Simulation summary

1. AlCo2Ge (space group Fm-3m, No. 225): r²SCAN shear modulus 97 GPa, Young's modulus 249 GPa
2. wurtzite-stannite Cu2HgS4Si: HSE06 formation energy -0.5 eV/atom
3. BaY2O4 (space group Pnma), (001) surface: band alignment in G0W0 (on r²SCAN's bands) ionisation energy by G0W0 at the most stable face 6.35 eV, electron affinity by G0W0 at the most stable face 0.86 eV
4. GePtTe (space group P213, No. 198): HSE06 complexity factor of the holes in HSE06 9.1, hole mass in HSE06, in the lightest direction 0.22 mₑ, hole mass in HSE06, in the heaviest direction 0.22 mₑ, least vertical distance from the holes' band to the next, near its edge, in HSE06 0.52 eV, assured complexity factor of the holes in HSE06 9.1, assured density-of-states mass of the holes in HSE06 0.96 mₑ
5. D03 TaW3, (110) face: r²SCAN work function 4.8 eV
6. titanium aluminium carbide 312 MAX phase, isolated Ge solute atom: r²SCAN heat of solution of Ge on Al's site -1.27 eV, heat of solution of Ge on Al's site at saturation -0.07 eV, change of volume by one atom of Ge on Al's site -1.9 Å³
7. MgGa2SiN4 (space group I-42m): r²SCAN, averaged at 300 K, over all directions mean hole mass 1.24 mₑ
8. GdCo2Si2 (space group I4/mmm): r²SCAN largest atomic moment 7.11 μB, magnetisation 0.00 T, size of the spin polarisation at Fermi level 0.00 %, lead of parallel spins over the best other order -32 meV per magnetic atom
9. half-Heusler GeInLi: r²SCAN+rVV10 density 5.18 g/cm³, energy above competing phases -70 meV/atom, cohesive energy 3.09 eV/atom, states at Fermi level 0.00 per eV per atom
10. rhombohedral Ba2BiO6Sb: r²SCAN+rVV10 volume 16 Å³/atom [lab value: volume 15.66 Å³/atom (diffraction)]
11. As2SSe6 (space group C2/m, No. 12), (100) face: r²SCAN+D4 work function 5.6 eV
12. CrO6ScSr3 (space group R-3c, No. 167): r²SCAN volume 13 Å³/atom
13. YCuGe (space group P63/mmc): r²SCAN magnetic moment 0.0 μB/atom
14. La2Ni2Si (space group Immm): r²SCAN magnetic moment 0.0 μB/atom
15. Br4Rb2Sr (space group Pbam, No. 55): r²SCAN+rVV10 magnetic moment 0.0 μB/atom
16. TaRu2 (space group Pnma), (100) surface: r²SCAN work function 4.2 eV
17. orthorhombic thulium chromite, (121) face: band alignment (HSE06, as a correction to r²SCAN+U+rVV10) (remark: about 0.3 eV less on a face of like energy; 4f levels left out) barrier for holes from GaAs by HSE06 at the most stable face 1.61 eV
18. PbPt5Si (space group P4/mmm, No. 123): r²SCAN volume 16 Å³/atom
19. In3Sr (space group P63/mmc, No. 194): PBEsol formation energy -0.4 eV/atom
20. Hf2InMo (space group P4/mmm, No. 123): r²SCAN density 11.81 g/cm³, energy above competing phases -71 meV/atom, states at Fermi level 0.50 per eV per atom
21. Cu3LaZn2 (space group Cmcm, No. 63): r²SCAN mean energy of a set of vacancies 1.05 eV
22. Pt3Zr7 (space group P63mc, No. 186): r²SCAN density 9.39 g/cm³, energy above competing phases 5 meV/atom, cohesive energy 6.42 eV/atom, states at Fermi level 1.04 per eV per atom
23. Cd5Ga2Se8 (space group I-4m2, No. 119): r²SCAN+rVV10 calculated band gap 1.3 eV
24. As2P6Sr5 (space group C2/m, No. 12): r²SCAN+rVV10 volume 26 Å³/atom
25. Cu4La3Sb4 (space group Immm, No. 71), (114) face: r²SCAN surface energy 0.8 J/m2
26. AuNZr3 (space group Cmcm, No. 63): r²SCAN shear modulus 75 GPa, Young's modulus 196 GPa
27. CuNbS2 (space group P63mc, No. 186): r²SCAN volume 16 Å³/atom
28. Bi2LaLi2Na (space group P-3m1, No. 164): r²SCAN+rVV10 volume 26 Å³/atom
29. chalcopyrite copper aluminium ditelluride: an estimate of the branch point (r²SCAN+rVV10) (remark: by a rule for s and p bands) height of the branch point above the valence-band top 0.64 eV
30. titanium(IV) carbonate (space group Pa-3, No. 205), (111) face: r²SCAN ionization potential 7.9 eV
31. CdMg3Se4 (space group Pmn21, No. 31): G₀W₀@r²SCAN (with r²SCAN's spin-orbit coupling added) calculated least direct gap by G0W0 with spin-orbit coupling 3.76 eV, calculated excess of the least direct gap over the band gap by G0W0 with spin-orbit coupling 0.00 eV
32. Ge2SeTe2 (space group Fdd2, No. 43): r²SCAN+rVV10 bulk modulus 13 GPa